## AuNiO2 (R-3m)
r2SCAN meta-GGA results
a-axis length: 2.955 Å
unit-cell parameter c: 18.08 Å
calculated density: 10.48 g/cm3
avg. NN distance rNN: 1.984 Å
mean bond length at the Ni site for 6-fold coordination: 1.968 Å

## CoPt2Cu (P4/mmm, tetragonal)
r2SCAN meta-GGA results
a-axis length: 2.720 Å
unit-cell parameter c: 7.244 Å
calculated density: 15.89 g/cm3
avg. NN distance rNN: 2.634 Å

## tetragonal FeSi2, biaxial ε∥ = -1.6%, (001) plane
r2SCAN meta-GGA results
a-axis length: 2.637 Å
unit-cell parameter c: 5.143 Å
calculated density: 5.202 g/cm3
avg. NN distance rNN: 2.333 Å
min. Fe–1NN distance: 2.333 Å
maximum distance from Fe to its first-shell neighbors: 2.333 Å
lab value: unstrained FeSi2 (ferdisilicite, tetragonal, P4/mmm): a = 2.69, c = 5.08 Å; unstrained FeSi2 (tetragonal, P4/mmm): density 4.75 g/cm³

## CsNaSeF6 (P312), +2% biaxial strain in the (0001) plane
r2SCAN meta-GGA results
a-axis length: 5.880 Å
unit-cell parameter c: 6.192 Å
calculated density: 3.125 g/cm3
avg. NN distance rNN: 2.112 Å
min. Cs–1NN distance: 3.014 Å
maximum distance from Cs to its first-shell neighbors: 3.014 Å

## CaYPt2 (P4/mmm, tetragonal)
r2SCAN meta-GGA results
a-axis length: 3.483 Å
unit-cell parameter c: 6.971 Å
calculated density: 10.19 g/cm3
avg. NN distance rNN: 2.983 Å

## Cd4Co (I4/m, tetragonal), biaxial ε∥ = +0.75%, (001) plane
DFT (PBEsol) results
a-axis length: 7.806 Å
unit-cell parameter c: 2.987 Å
calculated density: 9.280 g/cm3
avg. NN distance rNN: 2.648 Å
min. Cd–1NN distance: 2.648 Å
maximum distance from Cd to its first-shell neighbors: 2.648 Å

## GaAl5P5As (Cm, monoclinic), at 1 gigapascals
r2SCAN meta-GGA results
a-axis length: 16.89 Å
lattice constant b: 3.883 Å
unit-cell parameter c: 7.765 Å
calculated density: 2.910 g/cm3
avg. NN distance rNN: 2.366 Å
min. Al–1NN distance: 2.358 Å

## SnSiO4 (Cmmm, orthorhombic), ε_[001] = -1%, uniaxial
r2SCAN meta-GGA results
a-axis length: 6.282 Å
lattice constant b: 6.437 Å
unit-cell parameter c: 2.921 Å
calculated density: 5.927 g/cm3
avg. NN distance rNN: 1.832 Å
min. O–1NN distance: 1.759 Å

## SnGe4SSe4 (R3m, rhombohedral), ε_[0001] = -3%, uniaxial
r2SCAN meta-GGA results
a-axis length: 3.959 Å
unit-cell parameter c: 52.47 Å
calculated density: 5.295 g/cm3
avg. NN distance rNN: 2.652 Å
min. Se–1NN distance: 2.642 Å
maximum distance from Se to its first-shell neighbors: 3.117 Å

## rutile VO2, biaxial ε∥ = +1.5%, (110) plane
r2SCAN meta-GGA results
a-axis length: 4.563 Å
unit-cell parameter c: 2.873 Å
calculated density: 4.606 g/cm3
avg. NN distance rNN: 1.921 Å
min. O–1NN distance: 1.915 Å
maximum distance from O to its first-shell neighbors: 1.973 Å
lab value: unstrained VO2 (C4 (rutile type), P42/mnm): density 4.65 g/cm³; unstrained VO2 (rutile, P42/mnm): a = 4.54 Å (X-ray diffraction)

## NaGeSb (P63mc, hexagonal), biaxial ε∥ = +1%, (0001) plane
r2SCAN meta-GGA results
a-axis length: 4.088 Å
unit-cell parameter c: 11.69 Å
calculated density: 4.266 g/cm3
avg. NN distance rNN: 2.868 Å
min. Ge–1NN distance: 2.718 Å
maximum distance from Ge to its first-shell neighbors: 2.718 Å

## Cd3Hg2Zn3S8 (P3m1)
HSE06 hybrid DFT results
a-axis length: 4.036 Å
unit-cell parameter c: 26.63 Å
calculated density: 5.264 g/cm3
avg. NN distance rNN: 2.446 Å
min. Cd–1NN distance: 2.514 Å
maximum distance from Cd to its first-shell neighbors: 2.542 Å

## Ca2Au2AsSb (P3m1, trigonal)
DFT (PBEsol) results
a-axis length: 4.519 Å
unit-cell parameter c: 7.719 Å
calculated density: 8.158 g/cm3
avg. NN distance rNN: 2.797 Å

## CaAuInGa (C2/m, monoclinic), at 1.5 gigapascals
r2SCAN meta-GGA results
a-axis length: 10.46 Å
lattice constant b: 4.502 Å
unit-cell parameter c: 7.187 Å
calculated density: 8.281 g/cm3
avg. NN distance rNN: 2.795 Å
min. Ga–1NN distance: 2.657 Å

## Hf3TiRh4As4 (P-43m, cubic)
HSE06 hybrid DFT results
a-axis length: 5.983 Å
calculated density: 10.04 g/cm3
avg. NN distance rNN: 2.572 Å

## InAl3N4 (R3m, rhombohedral)
r2SCAN meta-GGA results
a-axis length: 3.191 Å
unit-cell parameter c: 31.68 Å
calculated density: 4.490 g/cm3
avg. NN distance rNN: 1.908 Å

## Co4Zn (I4/m, tetragonal), at 16 gigapascals
r2SCAN meta-GGA results
a-axis length: 5.478 Å
unit-cell parameter c: 3.487 Å
calculated density: 9.556 g/cm3
avg. NN distance rNN: 2.415 Å
min. Zn–1NN distance: 2.460 Å
maximum distance from Zn to its first-shell neighbors: 2.470 Å

## RbKBr2F2 (Cmcm, orthorhombic)
r2SCAN meta-GGA results
a-axis length: 5.585 Å
lattice constant b: 19.51 Å
unit-cell parameter c: 5.588 Å
calculated density: 3.516 g/cm3
avg. NN distance rNN: 2.513 Å
min. F–1NN distance: 2.459 Å

## Ir2SbAsSe2 (P21, monoclinic), ε_[001] = -1.5%, uniaxial
r2SCAN meta-GGA results
a-axis length: 6.123 Å
lattice constant b: 6.123 Å
unit-cell parameter c: 6.022 Å
calculated density: 10.87 g/cm3
avg. NN distance rNN: 2.497 Å
min. Sb–1NN distance: 2.562 Å

## AlB2N3 (Cmc21, orthorhombic), at 8 gigapascals
r2SCAN meta-GGA results
a-axis length: 2.699 Å
lattice constant b: 14.53 Å
unit-cell parameter c: 4.313 Å
calculated density: 3.560 g/cm3
avg. NN distance rNN: 1.598 Å
min. B–1NN distance: 1.549 Å

## V2CGe (P63/mmc, hexagonal)
r2SCAN meta-GGA results
a-axis length: 3.001 Å
unit-cell parameter c: 12.04 Å
calculated density: 6.596 g/cm3
avg. NN distance rNN: 2.177 Å
min. Ge–1NN distance: 2.604 Å
maximum distance from Ge to its first-shell neighbors: 2.604 Å
lab value: a = 3.003, c = 12.256 Å (powder XRD), density 6.49 g/cm³ (theoretical density from lattice parameters)

## Ca2AlGeP (P21/m, monoclinic)
r2SCAN meta-GGA results
a-axis length: 6.626 Å
lattice constant b: 4.221 Å
unit-cell parameter c: 8.522 Å
calculated density: 2.946 g/cm3
avg. NN distance rNN: 2.624 Å
interaxial angle β in the conventional cell: 94.52 degrees

## InGaTe3 (Cmc21, orthorhombic)
r²SCAN+D3(BJ) results
a-axis length: 4.234 Å
lattice constant b: 21.86 Å
unit-cell parameter c: 6.961 Å
calculated density: 5.848 g/cm3
avg. NN distance rNN: 2.674 Å
mean bond length at the Te site for 2-fold coordination: 2.743 Å

## SrPtWO6 (P312, trigonal)
HSE06 hybrid DFT results
a-axis length: 5.229 Å
unit-cell parameter c: 5.351 Å
calculated density: 7.372 g/cm3
avg. NN distance rNN: 1.996 Å

## Sn2GeSi5 (P3m1, trigonal), biaxial ε∥ = -0.8%, (0001) plane
r2SCAN meta-GGA results
a-axis length: 4.019 Å
unit-cell parameter c: 13.47 Å
calculated density: 3.969 g/cm3
avg. NN distance rNN: 2.447 Å
min. Ge–1NN distance: 2.409 Å
maximum distance from Ge to its first-shell neighbors: 2.449 Å

## Sc3HfZr2Ni6 (C2/m)
r2SCAN meta-GGA results
a-axis length: 9.030 Å
lattice constant b: 6.298 Å
unit-cell parameter c: 7.110 Å
calculated density: 7.387 g/cm3
avg. NN distance rNN: 2.666 Å
interaxial angle β in the conventional cell: 109.5 degrees

## Cs2Ni3Se4 (Fmmm, orthorhombic)
HSE06 hybrid DFT results
a-axis length: 6.213 Å
lattice constant b: 10.56 Å
unit-cell parameter c: 15.23 Å
calculated density: 5.037 g/cm3
avg. NN distance rNN: 2.618 Å

## TiW4 (P-1, triclinic)
r2SCAN meta-GGA results
a-axis length: 2.766 Å
lattice constant b: 4.465 Å
unit-cell parameter c: 6.858 Å
calculated density: 16.41 g/cm3
avg. NN distance rNN: 2.715 Å
mean bond length at the Ti site for 8-fold coordination: 2.747 Å

## Fe3Al2Sn (P-3m1, trigonal)
r2SCAN meta-GGA results
a-axis length: 4.303 Å
unit-cell parameter c: 5.162 Å
calculated density: 6.824 g/cm3
avg. NN distance rNN: 2.556 Å

## Si2Sb2TeSe5 (P1), at 3 GPa
r²SCAN+D3(BJ) results
a-axis length: 6.641 Å
lattice constant b: 6.690 Å
unit-cell parameter c: 7.554 Å
calculated density: 5.429 g/cm3
avg. NN distance rNN: 2.413 Å
min. Sb–1NN distance: 2.855 Å

## Na2HfTeO6 (R-3)
HSE06 hybrid DFT results
a-axis length: 5.502 Å
unit-cell parameter c: 13.58 Å
calculated density: 6.269 g/cm3
avg. NN distance rNN: 2.017 Å

## Sr2Hf3O8 (C2/m)
HSE06 hybrid DFT results
a-axis length: 11.86 Å
lattice constant b: 6.519 Å
unit-cell parameter c: 5.457 Å
calculated density: 7.054 g/cm3
avg. NN distance rNN: 2.126 Å
interaxial angle β in the conventional cell: 110.7 degrees